First-principles data

Co4PdPt3 in Pmmm, no. 47 by MACE-MPA-0 (machine-learned potential) → incompressibility 218 GPa
ordered In0.8Al0.2P in R3m, no. 160 by PBE+D3(BJ) → incompressibility 69 GPa
rocksalt tin(II) selenide in Fm-3m, no. 225 by GGA-PBE → incompressibility 50 GPa; vs measured: SnSe (GeS-type orthorhombic (Phase I), Pnma): bulk modulus 39.8 GPa (powder, 300 K, EOS fit to synchrotron XRD P-V data)
CdGeO4Zn in Pmma, no. 51 by GGA-PBE → incompressibility 141 GPa